Crystal, Space group, Case, Method, Remark, Result, measured
monoclinic LuLa4Sc3Si4, C2/m, [001] axis strained uniaxially by -1%, DFT (PBEsol), -, a 6.105 angstrom; unit cell dimension b 15.99 angstrom; unit-cell edge length c 6.038 angstrom; D_calc 5.511 g/cc; mean nearest-neighbour distance 2.957 angstrom; shortest Sc–neighbor distance in the first coordination shell 2.857 angstrom, -
α-LiAlO2, R-3m, [0001] axis strained uniaxially by -1%, DFT (PBE), without LO-TO splitting, highest-frequency Γ mode without LO–TO splitting 704 cm⁻¹, -
orthorhombic GeScBiTe4, Cccm, -, DFT (PBEsol), -, max. Γ phonon freq. (computed cell) 224.8 cm⁻¹; total energy with respect to the I-4m2-ordered phase -17.39 meV/atom, -
hexagonal Mg2Bi, P6/mmm, -, r2SCAN meta-GGA, -, ΔE_f 0.11 eV atom⁻¹, -
In2TlScBr6, Fm-3m, at 8 GPa, r2SCAN+rVV10, -, calculated smallest valence-to-conduction band gap at the same k-point 1.312 eV, -
BaCO3, P63/mmc, -, PBE+D4, doubtful: it includes the strain energy of another functional's geometry, ΔE_f -2.22 eV atom⁻¹, "BaCO3 (witherite, Pnma): formation enthalpy = -1213 kJ/mol (298 K)"
rhombohedral GaB2N3, R32, -, r2SCAN+D3(BJ), -, effective mass of electrons 0.72 mₑ, -
trigonal ordered Mg2Ge0.5Si0.5O4, P3m1, biaxially strained by +0.75% in the (10-10) plane, rigid-ion Morse (force field), -, average volume per atom 11.2 Å³/atom, -
trigonal Cs4BiNbCl12, P-3m1, -, MACE-MPA-0 (machine-learned potential), without LO-TO splitting, highest-frequency Γ mode without LO–TO splitting 338 cm⁻¹, -
tetragonal IrCu2, I4/mmm, -, LAK, -, N(E) within ~0.2 eV of E_F 0.813 states/eV per atom; mean magnitude of the group velocity on the Fermi surface 4.056 10⁵ m/s, -
ZrSnSe4, -, two-dimensional crystal, DFT (PBEsol), -, work function 5.84 eV, -
orthorhombic ordered GeS0.125Te0.875, Pmmm, -, PET-OMAD-S (machine-learned potential), without LO-TO splitting, highest-frequency Γ mode without LO–TO splitting 172 cm⁻¹, -
Cd3SeTe2, P-6m2, -, DFT (PBEsol), -, N(E) within ~0.2 eV of E_F 0.331 states/eV per atom, -
ZrTaCN, P3m1, -, DFT-LDA, -, N(E) within ~0.2 eV of E_F 0.219 states/eV per atom; mean magnitude of the group velocity on the Fermi surface 5.324 10⁵ m/s, -
rhombohedral ordered Mg0.5Zn0.5Se, R3m, -, PET-OMat-S+D3(BJ) (machine-learned potential), -, average volume per atom 24.3 Å³/atom, -
tetragonal MnO, P4_2/mmc, -, DFT (PBEsol), not the ground state, average volume per atom 10.9 Å³/atom, MnO (Fm-3m): volume = 10.97 Å³/atom (diffraction)